Calculated properties

## B1 MgTe, pressure: 0.5 GPa
PBEsol results
static dielectric constant: 22.2
measured: MgTe (β, wurtzite, P63mc) at ambient pressure: static permittivity 6.1

## Al3MoSc2 (R-3m)
PBEsol+DMFT results
largest lasting moment of a d shell in the paramagnet: 0.157 μB
largest instantaneous moment of a d shell: 1.792 μB
mass enhancement of the quasiparticles: 1.051

## IrPt2 (Immm)
HSE06 results
remark: without LO-TO splitting
highest zone-center phonon: 159 cm-1

## epsilon-InSe (P-6m2), +2.25% shear deformation between [1-100] and [0001]
HSE06+D3 results
remark: without LO-TO splitting
highest zone-center phonon: 230 cm-1
measured: unstrained InSe (P-6m2): highest zone-centre phonon 226 cm⁻¹ (Raman scattering)

## AgAl4Cu (P4/mmm)
MACE-MPA-0 (machine-learned potential) results
remark: without LO-TO splitting
highest zone-center phonon: 287 cm-1

## ordered Cs0.5Rb0.5CuBr0.5Cl1.5 (Cm)
r2SCAN+rVV10 results
computed band gap: 1.84 eV

## Cd2S3SeSi (P1)
HSE06 results
formation energy: -0.72 eV/atom

## ordered Li0.25Na0.75I (I-42m)
r2SCAN results
density: 2.934 g/cm³
mean distance to the nearest neighbour: 2.895 Å
lattice constant a: 6.944 Å
lattice constant c: 13.70 Å
mean distance from Na to its 4 nearest neighbours: 3.066 Å

## ordered GaAs0.75P0.25 (Amm2)
GFN1-xTB (tight binding) results
volume: 24.9 Å³/atom

## In5GaS8 (I-4), -2% uniaxial strain along [110]
HSE06 results
remark: doubtful: this method may have relaxed the cell to another structure than the given one
density of states within about 0.4 eV of the Fermi level: 0.226 states/eV per atom
energy relative to the unstrained cell: 2.223 meV/atom
uniaxial stress, positive in tension: -1.399 GPa

## InGa3AlN5 (R3m), +1.6% biaxial strain in the (0001) plane
GFN1-xTB (tight binding) results
volume: 13.9 Å³/atom

## AgTeTl (Cmcm)
PBEsol results
energy relative to the Pnma structure: 8.73 meV/atom

## BeHgSe3Zn (Imm2)
PBEsol+D3 results
volume: 21.8 Å³/atom

## ordered HgS0.8Te0.2 (R3m)
PBEsol results
volume: 27.0 Å³/atom

## HfTaSi2O7 (C2)
PBEsol results
formation energy: -2.62 eV/atom

## F6GeMg (Fm-3m), fixed MgTiF6 cell
RS-DDH+SOC results
computed band gap: 11.76 eV